Relaxed structures from a DFT study of interstitial Fe in Al2O3 (R-3c)

They can include metastable forms and reference structures, such as a clean host or a free molecule. Learned potentials proposed many of the starting structures, and made any amorphous part.

A periodic cell (Al32FeO48, charge -1, net moment 1 μB), relaxed in DD-RSH-CAM with forces of up to 0.12 eV/Å left:
81
Lattice="-4.7595 -8.2436 0 -9.5189 0 0 -4.7595 -2.7479 -8.6638" pbc="T T T"
Al -11.911 -4.103 -8.464
Al -9.563 -8.273 -8.449
Al -14.293 -8.203 -8.299
Al -7.105 -4.154 -8.34
O -11.014 -5.501 -7.668
O -13.363 -9.636 -7.627
O -8.606 -9.643 -7.636
O -15.94 -8.36 -7.586
O -11.175 -8.373 -7.593
O -8.802 -6.775 -7.635
O -6.212 -5.516 -7.575
O -13.546 -4.226 -7.597
O -8.837 -4.249 -7.626
O -11.172 -2.646 -7.587
O -13.596 -6.71 -7.53
O -6.396 -2.671 -7.537
Al -11.936 -6.886 -6.795
Al -9.509 -2.752 -6.751
Al -4.759 -2.753 -6.754
Al -7.148 -6.888 -6.657
Al -9.56 -5.509 -6.515
Al -16.657 -9.648 -6.296
Al -11.882 -9.618 -6.341
Al -14.305 -5.498 -6.241
O -10.554 -6.909 -5.584
O -7.878 -5.49 -5.571
O -7.865 -8.202 -5.536
O -15.01 -9.75 -5.438
O -10.234 -9.72 -5.427
O -12.681 -8.15 -5.446
O -15.22 -6.863 -5.43
O -12.66 -5.604 -5.434
O -10.266 -4.04 -5.431
O -5.474 -3.994 -5.418
O -12.825 -2.749 -5.432
O -8.073 -2.737 -5.441
Al -9.499 -8.185 -4.679
Al -14.348 -8.219 -4.595
Al -11.945 -4.129 -4.587
Al -7.109 -4.108 -4.606
Fe -9.455 -5.68 -4.287
Al -11.958 -6.907 -4.139
Al -9.512 -2.703 -4.099
Al -4.749 -2.694 -4.106
Al -7.36 -6.921 -3.78
O -10.975 -8.213 -3.273
O -13.593 -6.984 -3.277
O -11.259 -5.404 -3.306
O -6.427 -5.329 -3.264
O -3.857 -4.106 -3.281
O -11.157 -2.887 -3.268
O -6.39 -2.811 -3.265
O -8.789 -1.236 -3.266
O -6.226 -8.302 -3.242
O -8.56 -4.033 -3.226
O -4 -1.23 -3.227
Al -4.779 -5.488 -2.45
Al -7.125 -1.32 -2.442
Al -2.364 -1.451 -2.348
O -8.149 -6.932 -2.178
Al -9.344 -5.519 -2.105
Al -11.884 -4.186 -1.962
Al -14.287 -8.257 -1.945
Al -9.443 -8.248 -1.904
Al -7.11 -4.024 -1.929
O -12.62 -8.332 -1.109
O -5.53 -6.763 -1.125
O -12.847 -5.526 -1.123
O -10.265 -4.242 -1.069
O -5.475 -4.228 -1.127
O -3.084 -2.749 -1.119
O -7.864 -2.565 -1.104
O -10.4 -1.41 -1.092
O -5.676 -1.361 -1.123
O -10.255 -6.749 -1.03
O -3.087 -0.393 -0.918
O -8.035 -5.176 -0.833
Al -7.273 -6.892 -0.5
Al -4.73 -2.749 -0.364
Al -11.915 -6.853 -0.255
Al -9.508 -2.746 -0.238

A periodic cell (Al32FeO48, charge -1, net moment 3 μB), relaxed in DD-RSH-CAM with forces of up to 0.15 eV/Å left:
81
Lattice="-4.7595 -8.2436 0 -9.5189 0 0 -4.7595 -2.7479 -8.6638" pbc="T T T"
Al -11.911 -4.103 -8.468
Al -9.563 -8.268 -8.448
Al -14.294 -8.198 -8.266
Al -7.11 -4.158 -8.339
O -8.808 -6.764 -7.652
O -11.013 -5.497 -7.672
O -8.852 -4.234 -7.651
O -13.358 -9.63 -7.617
O -8.61 -9.648 -7.645
O -15.944 -8.356 -7.584
O -11.167 -8.368 -7.575
O -6.202 -5.519 -7.589
O -13.546 -4.224 -7.599
O -11.176 -2.641 -7.595
O -13.592 -6.709 -7.52
O -6.402 -2.667 -7.541
Al -11.925 -6.873 -6.787
Al -4.759 -2.753 -6.756
Al -9.515 -2.749 -6.755
Al -7.162 -6.88 -6.654
Al -9.554 -5.482 -6.524
Al -16.658 -9.651 -6.305
Al -11.881 -9.616 -6.331
Al -14.307 -5.502 -6.243
O -7.876 -8.22 -5.565
O -10.526 -6.883 -5.573
O -7.886 -5.444 -5.647
O -10.265 -4.035 -5.453
O -15.01 -9.746 -5.441
O -10.236 -9.724 -5.424
O -12.672 -8.142 -5.443
O -15.228 -6.863 -5.425
O -12.659 -5.608 -5.436
O -5.476 -3.997 -5.427
O -12.827 -2.75 -5.436
O -8.076 -2.733 -5.441
Al -9.475 -8.211 -4.674
Al -14.348 -8.221 -4.596
Al -11.943 -4.13 -4.595
Al -7.114 -4.117 -4.625
Fe -9.429 -5.733 -4.238
Al -11.972 -6.902 -4.131
Al -9.514 -2.707 -4.108
Al -4.757 -2.705 -4.109
Al -7.331 -6.931 -3.727
O -10.976 -8.208 -3.274
O -13.601 -6.985 -3.273
O -11.292 -5.385 -3.311
O -6.421 -5.332 -3.268
O -3.87 -4.099 -3.286
O -11.156 -2.887 -3.277
O -6.403 -2.816 -3.272
O -8.787 -1.239 -3.272
O -6.219 -8.312 -3.235
O -8.571 -4.057 -3.239
O -4.001 -1.237 -3.234
Al -4.776 -5.481 -2.446
Al -7.128 -1.319 -2.447
Al -2.362 -1.459 -2.346
O -8.152 -6.928 -2.149
Al -9.333 -5.514 -2.043
Al -11.886 -4.191 -1.97
Al -14.286 -8.262 -1.942
Al -9.443 -8.248 -1.901
Al -7.106 -4.025 -1.934
O -12.62 -8.331 -1.115
O -5.532 -6.764 -1.123
O -12.851 -5.526 -1.123
O -10.261 -4.244 -1.063
O -5.476 -4.229 -1.132
O -3.084 -2.756 -1.129
O -7.868 -2.568 -1.112
O -10.396 -1.414 -1.093
O -5.681 -1.365 -1.131
O -10.254 -6.75 -1.017
O -3.081 -0.399 -0.922
O -8.024 -5.169 -0.814
Al -7.266 -6.899 -0.475
Al -4.729 -2.753 -0.369
Al -11.916 -6.851 -0.254
Al -9.507 -2.745 -0.234

A periodic cell (Al32FeO48, charge +1, net moment 1 μB), relaxed in DD-RSH-CAM:
81
Lattice="-4.7595 -8.2436 0 -9.5189 0 0 -4.7595 -2.7479 -8.6638" pbc="T T T"
Al -9.522 -8.257 -8.433
Al -11.903 -4.115 -8.431
Al -7.126 -4.12 -8.435
Al -14.272 -8.242 -8.308
O -13.346 -9.619 -7.559
O -8.594 -9.618 -7.578
O -15.93 -8.363 -7.56
O -11.166 -8.359 -7.576
O -8.774 -6.752 -7.626
O -13.546 -6.75 -7.557
O -10.973 -5.512 -7.621
O -6.202 -5.496 -7.59
O -13.541 -4.236 -7.58
O -8.8 -4.219 -7.623
O -11.171 -2.635 -7.578
O -6.412 -2.636 -7.581
Al -11.9 -6.879 -6.732
Al -7.118 -6.87 -6.743
Al -4.757 -2.751 -6.743
Al -9.521 -2.735 -6.736
Al -9.502 -5.495 -6.51
Al -11.894 -9.623 -6.252
Al -14.268 -5.494 -6.252
Al -16.664 -9.618 -6.25
O -7.785 -5.59 -5.475
O -15.005 -9.729 -5.412
O -10.25 -9.747 -5.413
O -12.629 -8.138 -5.408
O -7.865 -8.122 -5.414
O -15.184 -6.879 -5.414
O -10.444 -6.916 -5.436
O -12.614 -5.617 -5.408
O -10.289 -3.989 -5.433
O -5.467 -4.007 -5.419
O -8.071 -2.756 -5.416
O -12.831 -2.736 -5.413
Al -9.512 -8.292 -4.576
Al -14.276 -8.248 -4.569
Al -11.947 -4.104 -4.569
Al -7.095 -4.098 -4.587
Fe -9.519 -5.497 -4.332
Al -11.942 -6.897 -4.076
Al -7.09 -6.891 -4.094
Al -9.526 -2.703 -4.087
Al -4.762 -2.747 -4.094
O -6.206 -8.258 -3.25
O -6.423 -5.378 -3.255
O -6.408 -2.857 -3.255
O -4.033 -1.265 -3.251
O -10.966 -8.238 -3.247
O -13.57 -6.988 -3.244
O -8.749 -7.005 -3.23
O -11.252 -5.404 -3.188
O -8.594 -4.08 -3.227
O -3.853 -4.115 -3.249
O -11.172 -2.872 -3.249
O -8.787 -1.247 -3.249
Al -4.769 -5.501 -2.411
Al -7.143 -1.372 -2.412
Al -2.373 -1.377 -2.413
Al -9.534 -5.5 -2.154
Al -9.517 -8.259 -1.927
Al -14.28 -8.243 -1.92
Al -11.919 -4.124 -1.921
Al -7.136 -4.116 -1.931
O -12.625 -8.358 -1.082
O -7.866 -8.36 -1.085
O -5.496 -6.759 -1.083
O -12.835 -5.499 -1.073
O -5.491 -4.245 -1.106
O -7.871 -2.636 -1.087
O -3.107 -2.632 -1.103
O -10.443 -1.377 -1.085
O -5.692 -1.376 -1.104
O -10.238 -6.775 -1.04
O -8.063 -5.482 -1.042
O -10.264 -4.243 -1.037
Al -4.765 -2.753 -0.356
Al -11.911 -6.875 -0.228
Al -7.134 -6.88 -0.231
Al -9.515 -2.737 -0.23

A periodic cell (Al32FeO48, charge +5, net moment 1 μB), relaxed in HSE06:
81
Lattice="-4.7595 -8.2436 0 -9.5189 0 0 -4.7595 -2.7479 -8.6638" pbc="T T T"
Al -9.53 -8.267 -8.432
Al -7.172 -4.083 -8.429
Al -11.921 -4.042 -8.375
Al -14.301 -8.254 -8.252
O -8.775 -6.751 -7.663
O -11.053 -5.529 -7.69
O -8.851 -4.18 -7.657
O -8.597 -9.616 -7.582
O -13.607 -6.733 -7.558
O -13.568 -4.246 -7.58
O -6.434 -2.622 -7.573
O -13.331 -9.586 -7.544
O -15.946 -8.386 -7.541
O -11.153 -8.322 -7.543
O -6.294 -5.469 -7.527
O -11.159 -2.648 -7.518
Al -11.975 -6.869 -6.793
Al -7.149 -6.916 -6.782
Al -9.483 -2.687 -6.769
Al -4.773 -2.74 -6.762
Al -9.554 -5.488 -6.647
Al -11.89 -9.615 -6.254
Al -16.674 -9.621 -6.241
Al -14.29 -5.477 -6.218
O -15.006 -9.76 -5.391
O -10.269 -9.751 -5.402
O -12.611 -8.122 -5.407
O -7.871 -8.089 -5.399
O -15.236 -6.853 -5.413
O -10.303 -6.793 -5.395
O -12.602 -5.63 -5.403
O -8.014 -5.509 -5.394
O -10.272 -4.179 -5.381
O -5.469 -4 -5.406
O -8.107 -2.76 -5.397
O -12.843 -2.725 -5.406
Al -9.496 -8.347 -4.593
Al -14.287 -8.237 -4.579
Al -12.006 -4.083 -4.583
Al -7.071 -4.044 -4.618
Fe -9.52 -5.502 -4.338
Al -11.983 -6.924 -4.095
Al -7.038 -6.923 -4.075
Al -9.549 -2.652 -4.065
Al -4.762 -2.75 -4.084
O -10.923 -8.189 -3.279
O -8.776 -6.817 -3.287
O -11.036 -5.477 -3.288
O -6.431 -5.381 -3.285
O -8.74 -4.2 -3.277
O -3.815 -4.148 -3.25
O -11.178 -2.906 -3.254
O -6.189 -8.281 -3.249
O -13.566 -7.016 -3.247
O -6.466 -2.875 -3.232
O -8.757 -1.306 -3.164
O -4.042 -1.225 -3.241
Al -7.074 -1.29 -2.475
Al -4.739 -5.533 -2.409
Al -2.377 -1.372 -2.41
Al -9.546 -5.495 -2.027
Al -7.071 -4.224 -1.966
Al -14.288 -8.261 -1.874
Al -9.537 -8.283 -1.862
Al -11.944 -4.068 -1.874
O -12.619 -8.399 -1.071
O -7.878 -8.315 -1.113
O -5.492 -6.756 -1.082
O -12.798 -5.516 -1.125
O -5.479 -4.261 -1.129
O -7.987 -2.784 -1.075
O -3.132 -2.592 -1.117
O -10.47 -1.387 -1.068
O -5.752 -1.4 -1.126
O -10.239 -6.806 -1.006
O -8.048 -5.463 -1.021
O -10.327 -4.242 -0.998
Al -4.784 -2.759 -0.429
Al -11.927 -6.868 -0.222
Al -7.125 -6.87 -0.223
Al -9.659 -2.739 -0.146

A periodic cell (Al32FeO48, charge +3, net moment 5 μB), relaxed in HSE06:
81
Lattice="-4.7595 -8.2436 0 -9.5189 0 0 -4.7595 -2.7479 -8.6638" pbc="T T T"
Al -9.517 -8.266 -8.442
Al -11.917 -4.114 -8.442
Al -7.121 -4.111 -8.442
Al -14.278 -8.244 -8.223
O -8.746 -6.762 -7.672
O -11.002 -5.533 -7.672
O -8.808 -4.194 -7.671
O -8.594 -9.613 -7.577
O -11.149 -8.348 -7.559
O -6.233 -5.483 -7.56
O -13.545 -4.24 -7.577
O -11.174 -2.658 -7.559
O -6.417 -2.637 -7.577
O -13.335 -9.615 -7.532
O -15.936 -8.375 -7.531
O -13.563 -6.742 -7.532
Al -11.915 -6.877 -6.76
Al -7.126 -6.883 -6.76
Al -9.514 -2.731 -6.76
Al -4.759 -2.749 -6.763
Al -9.519 -5.496 -6.662
Al -16.668 -9.616 -6.25
Al -11.896 -9.629 -6.25
Al -14.271 -5.49 -6.25
O -10.349 -6.849 -5.454
O -7.932 -5.542 -5.455
O -10.275 -4.104 -5.455
O -15.008 -9.754 -5.406
O -10.263 -9.761 -5.415
O -12.608 -8.125 -5.406
O -7.875 -8.098 -5.393
O -15.218 -6.86 -5.406
O -12.592 -5.623 -5.394
O -5.455 -4.012 -5.415
O -8.089 -2.774 -5.393
O -12.837 -2.722 -5.415
Al -9.516 -8.344 -4.598
Al -14.278 -8.245 -4.574
Al -11.985 -4.077 -4.597
Al -7.055 -4.072 -4.597
Fe -9.518 -5.497 -4.332
Al -11.982 -6.923 -4.066
Al -7.053 -6.917 -4.066
Al -9.521 -2.651 -4.065
Al -4.759 -2.749 -4.088
O -10.948 -8.221 -3.27
O -6.445 -5.372 -3.269
O -3.819 -4.135 -3.257
O -11.162 -2.897 -3.27
O -6.429 -2.87 -3.257
O -4.03 -1.241 -3.257
O -6.2 -8.273 -3.249
O -13.582 -6.982 -3.248
O -8.763 -6.89 -3.208
O -11.105 -5.453 -3.208
O -8.688 -4.145 -3.209
O -8.774 -1.234 -3.248
Al -4.766 -5.505 -2.413
Al -7.141 -1.366 -2.413
Al -2.369 -1.379 -2.413
Al -9.518 -5.498 -2.001
Al -9.523 -8.264 -1.903
Al -14.278 -8.245 -1.9
Al -11.911 -4.112 -1.903
Al -7.122 -4.118 -1.903
O -12.62 -8.357 -1.086
O -7.864 -8.337 -1.104
O -5.493 -6.755 -1.086
O -12.804 -5.512 -1.103
O -5.474 -4.253 -1.131
O -7.888 -2.646 -1.104
O -3.101 -2.619 -1.132
O -10.443 -1.382 -1.086
O -5.702 -1.38 -1.131
O -10.229 -6.801 -0.992
O -8.036 -5.461 -0.991
O -10.291 -4.233 -0.991
Al -4.759 -2.75 -0.44
Al -11.916 -6.883 -0.221
Al -7.12 -6.881 -0.221
Al -9.52 -2.729 -0.221

A periodic cell (Al32FeO48, charge +3, net moment 1 μB), relaxed in HSE06 with forces of up to 0.17 eV/Å left:
81
Lattice="-4.7595 -8.2436 0 -9.5189 0 0 -4.7595 -2.7479 -8.6638" pbc="T T T"
Al -9.511 -8.263 -8.436
Al -11.916 -4.121 -8.436
Al -7.127 -4.108 -8.436
Al -14.278 -8.244 -8.254
O -8.751 -6.758 -7.653
O -8.809 -4.201 -7.651
O -8.588 -9.617 -7.581
O -11.145 -8.334 -7.554
O -10.993 -5.53 -7.65
O -6.245 -5.486 -7.555
O -13.55 -4.242 -7.582
O -11.164 -2.668 -7.553
O -6.417 -2.63 -7.582
O -13.329 -9.606 -7.544
O -15.932 -8.385 -7.543
O -13.572 -6.741 -7.544
Al -11.931 -6.867 -6.764
Al -7.125 -6.899 -6.763
Al -9.499 -2.722 -6.766
Al -4.759 -2.75 -6.761
Al -9.514 -5.498 -6.602
Al -16.667 -9.625 -6.252
Al -11.889 -9.623 -6.253
Al -14.278 -5.486 -6.253
O -15.006 -9.76 -5.413
O -10.255 -9.752 -5.414
O -12.604 -8.122 -5.412
O -7.87 -8.106 -5.403
O -15.221 -6.86 -5.413
O -10.334 -6.824 -5.403
O -12.601 -5.623 -5.403
O -7.952 -5.542 -5.407
O -10.259 -4.133 -5.401
O -5.467 -4.009 -5.414
O -8.087 -2.765 -5.403
O -12.834 -2.733 -5.413
Al -9.508 -8.331 -4.587
Al -14.277 -8.246 -4.576
Al -11.98 -4.091 -4.582
Al -7.071 -4.072 -4.589
Fe -9.519 -5.497 -4.332
Al -11.966 -6.923 -4.074
Al -7.057 -6.904 -4.081
Al -9.529 -2.663 -4.076
Al -4.76 -2.749 -4.087
O -6.204 -8.261 -3.25
O -10.95 -8.229 -3.26
O -8.778 -6.861 -3.262
O -11.085 -5.453 -3.256
O -6.436 -5.371 -3.26
O -8.703 -4.171 -3.26
O -11.167 -2.889 -3.26
O -6.433 -2.873 -3.251
O -13.571 -6.986 -3.249
O -3.816 -4.135 -3.25
O -8.782 -1.243 -3.249
O -4.031 -1.235 -3.25
Al -4.759 -5.508 -2.41
Al -7.148 -1.371 -2.41
Al -2.37 -1.37 -2.411
Al -9.523 -5.497 -2.061
Al -9.538 -8.273 -1.897
Al -14.278 -8.245 -1.902
Al -11.912 -4.096 -1.9
Al -7.106 -4.127 -1.899
O -12.62 -8.364 -1.081
O -7.873 -8.326 -1.11
O -5.487 -6.753 -1.081
O -12.792 -5.509 -1.108
O -5.465 -4.253 -1.119
O -7.893 -2.661 -1.109
O -3.105 -2.61 -1.121
O -10.449 -1.378 -1.082
O -5.708 -1.389 -1.119
O -10.229 -6.794 -1.012
O -8.044 -5.464 -1.014
O -10.286 -4.237 -1.01
Al -4.759 -2.751 -0.409
Al -11.911 -6.886 -0.227
Al -7.121 -6.873 -0.227
Al -9.526 -2.732 -0.227

A periodic cell (Al32FeO48, charge -4), relaxed in HSE06 with forces of up to 0.29 eV/Å left:
81
Lattice="-4.7595 -8.2436 0 -9.5189 0 0 -4.7595 -2.7479 -8.6638" pbc="T T T"
Al -9.532 -8.257 -8.395
Al -14.223 -8.234 -8.359
Al -11.912 -4.161 -8.343
Al -7.134 -4.303 -8.23
O -15.335 -5.606 -7.97
O -8.985 -4.119 -7.744
O -13.357 -9.628 -7.586
O -15.905 -8.391 -7.558
O -6.401 -2.698 -7.566
O -8.601 -9.596 -7.527
O -11.157 -8.416 -7.545
O -13.4 -6.869 -7.54
O -8.753 -6.826 -7.55
O -10.926 -5.536 -7.493
O -11.208 -2.615 -7.527
O -13.42 -4.115 -7.417
Al -7.006 -6.854 -6.809
Al -11.845 -6.894 -6.702
Al -9.55 -2.741 -6.747
Al -4.745 -2.736 -6.683
Al -14.168 -5.502 -6.479
O -7.399 -5.118 -6.536
Al -11.914 -9.553 -6.255
Al -16.694 -9.575 -6.198
Al -9.345 -5.626 -6.2
O -15.18 -6.77 -5.539
O -8.102 -2.606 -5.504
O -10.279 -9.76 -5.39
O -15.051 -9.614 -5.389
O -12.691 -8.126 -5.389
O -7.9 -8.091 -5.4
O -10.515 -7.044 -5.407
O -12.6 -5.607 -5.408
O -5.422 -4.008 -5.413
O -10.322 -3.838 -5.366
O -12.837 -2.69 -5.338
Al -7.206 -4.156 -5.076
Al -14.381 -8.083 -4.568
Al -11.933 -4.109 -4.563
Al -9.533 -8.318 -4.514
Al -11.913 -6.933 -4.093
Fe -9 -4.816 -4.108
Al -9.589 -2.549 -4.077
Al -4.833 -2.834 -4.038
Al -7.419 -6.606 -3.915
O -6.286 -8.16 -3.275
O -11.179 -5.437 -3.27
O -8.806 -1.1 -3.286
O -11.056 -8.337 -3.217
O -13.54 -6.935 -3.229
O -3.829 -4.16 -3.216
O -6.44 -2.879 -3.202
O -11.287 -2.824 -3.231
O -4.084 -1.409 -3.183
O -8.892 -7.32 -3.086
O -6.208 -5.539 -3.11
O -8.998 -3.442 -2.658
Al -7.391 -4.335 -2.469
Al -2.399 -1.324 -2.38
Al -9.548 -5.787 -2.262
Al -4.711 -5.491 -2.29
Al -7.199 -1.454 -2.344
Al -14.271 -8.203 -1.956
Al -11.924 -4.159 -1.933
Al -9.559 -8.42 -1.843
O -10.42 -1.357 -1.236
O -7.861 -8.426 -1.057
O -12.65 -8.332 -1.055
O -12.785 -5.553 -1.058
O -10.352 -4.504 -1.056
O -5.736 -1.447 -1.053
O -10.273 -6.931 -1.009
O -5.457 -6.821 -0.987
O -8.068 -5.581 -1.041
O -5.398 -4.289 -1.004
O -3.092 -2.701 -0.995
Al -9.538 -2.89 -0.861
O -7.817 -2.549 -0.923
Al -7.137 -6.953 -0.23
Al -11.904 -6.916 -0.188
Al -4.803 -2.789 -0.207

A periodic cell (Al32FeO48, charge +2, net moment 4 μB), relaxed in HSE06 with forces of up to 0.17 eV/Å left:
81
Lattice="-4.7595 -8.2436 0 -9.5189 0 0 -4.7595 -2.7479 -8.6638" pbc="T T T"
Al -9.52 -8.262 -8.436
Al -11.911 -4.114 -8.436
Al -7.123 -4.118 -8.436
Al -14.277 -8.245 -8.271
O -8.596 -9.614 -7.578
O -11.16 -8.357 -7.572
O -8.76 -6.76 -7.647
O -10.993 -5.523 -7.647
O -6.22 -5.491 -7.572
O -13.544 -4.238 -7.579
O -8.803 -4.207 -7.646
O -11.174 -2.643 -7.573
O -6.416 -2.639 -7.578
O -13.343 -9.62 -7.546
O -15.934 -8.367 -7.546
O -13.556 -6.747 -7.546
Al -4.759 -2.75 -6.757
Al -11.909 -6.882 -6.75
Al -7.126 -6.876 -6.75
Al -9.522 -2.736 -6.749
Al -9.519 -5.496 -6.581
Al -16.665 -9.615 -6.251
Al -11.897 -9.627 -6.251
Al -14.271 -5.491 -6.251
O -10.404 -6.9 -5.459
O -7.859 -5.565 -5.458
O -10.293 -4.03 -5.459
O -10.258 -9.755 -5.416
O -15.007 -9.736 -5.409
O -12.624 -8.133 -5.409
O -7.872 -8.112 -5.405
O -15.203 -6.868 -5.41
O -12.605 -5.619 -5.405
O -5.463 -4.01 -5.416
O -8.079 -2.763 -5.406
O -12.835 -2.728 -5.416
Al -9.515 -8.324 -4.586
Al -14.279 -8.245 -4.574
Al -11.97 -4.088 -4.586
Al -7.073 -4.08 -4.585
Fe -9.518 -5.497 -4.332
Al -11.964 -6.915 -4.077
Al -7.067 -6.907 -4.078
Al -9.522 -2.67 -4.077
Al -4.758 -2.75 -4.089
O -10.958 -8.231 -3.257
O -6.432 -5.376 -3.258
O -3.834 -4.126 -3.253
O -11.165 -2.883 -3.258
O -6.413 -2.862 -3.254
O -4.03 -1.259 -3.254
O -6.202 -8.267 -3.247
O -13.574 -6.985 -3.247
O -8.745 -6.964 -3.204
O -11.177 -5.43 -3.205
O -8.633 -4.094 -3.204
O -8.779 -1.239 -3.247
Al -4.766 -5.503 -2.412
Al -7.14 -1.368 -2.412
Al -2.372 -1.38 -2.412
Al -9.518 -5.499 -2.082
Al -9.515 -8.259 -1.913
Al -14.278 -8.245 -1.906
Al -11.912 -4.118 -1.914
Al -7.128 -4.113 -1.913
O -12.621 -8.356 -1.085
O -7.862 -8.352 -1.09
O -5.493 -6.757 -1.085
O -12.817 -5.504 -1.091
O -5.481 -4.247 -1.117
O -7.877 -2.638 -1.091
O -3.103 -2.627 -1.117
O -10.442 -1.381 -1.085
O -5.694 -1.375 -1.117
O -10.235 -6.788 -1.017
O -8.044 -5.471 -1.017
O -10.277 -4.235 -1.016
Al -4.76 -2.75 -0.393
Al -11.915 -6.877 -0.227
Al -7.127 -6.881 -0.227
Al -9.517 -2.733 -0.227

A periodic cell (Al32FeO48, charge -1, net moment 3 μB), relaxed in HSE06 with forces of up to 0.16 eV/Å left:
81
Lattice="-4.7595 -8.2436 0 -9.5189 0 0 -4.7595 -2.7479 -8.6638" pbc="T T T"
Al -11.914 -4.104 -8.47
Al -9.562 -8.27 -8.447
Al -14.298 -8.202 -8.276
Al -7.112 -4.16 -8.338
O -11.022 -5.505 -7.676
O -8.853 -4.233 -7.651
O -13.361 -9.631 -7.622
O -8.612 -9.649 -7.643
O -15.949 -8.356 -7.585
O -11.169 -8.372 -7.581
O -8.802 -6.769 -7.65
O -6.209 -5.52 -7.585
O -13.546 -4.223 -7.597
O -6.404 -2.663 -7.552
O -11.176 -2.646 -7.594
O -13.6 -6.712 -7.518
Al -11.932 -6.879 -6.794
Al -4.761 -2.752 -6.758
Al -9.514 -2.75 -6.759
Al -7.162 -6.883 -6.66
Al -9.563 -5.487 -6.516
Al -16.66 -9.65 -6.302
Al -11.882 -9.615 -6.327
Al -14.31 -5.499 -6.239
O -7.88 -8.211 -5.557
O -10.527 -6.9 -5.577
O -7.883 -5.442 -5.644
O -10.269 -4.033 -5.455
O -15.012 -9.743 -5.443
O -10.243 -9.727 -5.424
O -12.676 -8.148 -5.444
O -15.237 -6.858 -5.418
O -12.653 -5.606 -5.44
O -5.477 -3.995 -5.424
O -12.825 -2.75 -5.436
O -8.074 -2.734 -5.439
Al -9.475 -8.212 -4.665
Al -14.348 -8.218 -4.596
Al -11.939 -4.129 -4.594
Al -7.116 -4.114 -4.617
Fe -9.404 -5.772 -4.246
Al -11.959 -6.904 -4.132
Al -9.515 -2.709 -4.108
Al -4.755 -2.701 -4.106
Al -7.329 -6.914 -3.748
O -10.966 -8.206 -3.27
O -13.592 -6.983 -3.275
O -11.268 -5.391 -3.304
O -6.414 -5.326 -3.268
O -3.864 -4.101 -3.282
O -11.156 -2.884 -3.275
O -6.4 -2.813 -3.267
O -8.788 -1.239 -3.275
O -6.222 -8.31 -3.242
O -8.573 -4.056 -3.238
O -4 -1.228 -3.238
Al -4.772 -5.485 -2.445
Al -7.13 -1.318 -2.447
Al -2.366 -1.451 -2.345
O -8.144 -6.928 -2.159
Al -9.337 -5.511 -2.062
Al -11.884 -4.186 -1.965
Al -14.287 -8.258 -1.942
Al -9.449 -8.244 -1.901
Al -7.105 -4.025 -1.931
O -12.623 -8.329 -1.115
O -5.528 -6.767 -1.121
O -12.846 -5.527 -1.125
O -10.268 -4.237 -1.062
O -5.473 -4.229 -1.128
O -3.081 -2.752 -1.122
O -7.874 -2.568 -1.114
O -10.398 -1.41 -1.092
O -5.682 -1.363 -1.129
O -10.26 -6.757 -1.02
O -3.092 -0.396 -0.919
O -8.017 -5.164 -0.809
Al -7.26 -6.899 -0.463
Al -4.729 -2.75 -0.363
Al -11.918 -6.854 -0.255
Al -9.508 -2.745 -0.236

A periodic cell (Al32FeO48, charge +3, net moment 1 μB), relaxed in DD-RSH-CAM:
81
Lattice="-4.7595 -8.2436 0 -9.5189 0 0 -4.7595 -2.7479 -8.6638" pbc="T T T"
Al -9.515 -8.261 -8.437
Al -11.914 -4.117 -8.437
Al -7.126 -4.112 -8.437
Al -14.278 -8.243 -8.249
O -8.756 -6.752 -7.653
O -10.99 -5.529 -7.653
O -8.811 -4.206 -7.652
O -8.586 -9.617 -7.582
O -11.148 -8.336 -7.554
O -6.243 -5.489 -7.554
O -13.552 -4.244 -7.581
O -11.163 -2.663 -7.555
O -6.418 -2.628 -7.582
O -13.33 -9.606 -7.542
O -15.932 -8.384 -7.54
O -13.573 -6.741 -7.541
Al -11.932 -6.866 -6.764
Al -7.128 -6.902 -6.762
Al -9.495 -2.721 -6.765
Al -4.759 -2.75 -6.762
Al -9.52 -5.496 -6.616
Al -16.665 -9.627 -6.252
Al -11.887 -9.62 -6.253
Al -14.282 -5.487 -6.252
O -15.004 -9.763 -5.409
O -10.252 -9.752 -5.414
O -12.603 -8.118 -5.408
O -7.867 -8.106 -5.401
O -15.228 -6.858 -5.408
O -10.328 -6.815 -5.399
O -12.603 -5.626 -5.401
O -7.973 -5.542 -5.396
O -10.252 -4.141 -5.397
O -5.469 -4.007 -5.414
O -8.087 -2.762 -5.401
O -12.835 -2.735 -5.414
Al -9.506 -8.331 -4.588
Al -14.278 -8.245 -4.571
Al -11.978 -4.093 -4.586
Al -7.073 -4.069 -4.588
Fe -9.518 -5.497 -4.332
Al -11.964 -6.926 -4.075
Al -7.059 -6.902 -4.077
Al -9.531 -2.664 -4.075
Al -4.759 -2.749 -4.092
O -10.95 -8.233 -3.262
O -8.785 -6.854 -3.266
O -11.064 -5.452 -3.267
O -6.434 -5.369 -3.262
O -8.709 -4.179 -3.264
O -3.809 -4.137 -3.255
O -11.17 -2.888 -3.262
O -6.434 -2.877 -3.255
O -4.033 -1.231 -3.254
O -6.202 -8.259 -3.249
O -13.568 -6.988 -3.249
O -8.785 -1.242 -3.249
Al -4.755 -5.508 -2.411
Al -7.15 -1.375 -2.411
Al -2.372 -1.367 -2.411
Al -9.518 -5.498 -2.047
Al -9.542 -8.273 -1.898
Al -14.278 -8.245 -1.901
Al -11.909 -4.092 -1.901
Al -7.105 -4.129 -1.899
O -12.619 -8.367 -1.081
O -7.874 -8.332 -1.109
O -5.486 -6.75 -1.082
O -12.794 -5.506 -1.109
O -5.465 -4.253 -1.122
O -7.889 -2.658 -1.109
O -3.106 -2.611 -1.123
O -10.452 -1.378 -1.081
O -5.707 -1.388 -1.121
O -10.227 -6.789 -1.011
O -8.047 -5.465 -1.01
O -10.282 -4.242 -1.01
Al -4.759 -2.751 -0.414
Al -11.911 -6.883 -0.226
Al -7.123 -6.877 -0.227
Al -9.522 -2.733 -0.226
